Simulation summary

HSE06+D3 run on natrotantite (Na2O11Ta4) finished: V/N = 11.7 Å3/atom [experimental value: volume = 11.99 Å³/atom (diffraction)]
PET-OMat (a learned potential that was trained on PBE), at its own relaxed structure and not DFT's run on Pt2Si [No. 139] finished: V/N = 15.7 Å3/atom [experimental value: volume = 15.49 Å³/atom (diffraction)]
revPBE+D3 run on CoO2Pd delafossite finished: V/N = 10.3 Å3/atom
revPBE+D3 run on rhombohedral Bi2Se3 [R-3m] finished: V/N = 27.6 Å3/atom [experimental value: volume = 28.38 Å³/atom (diffraction)]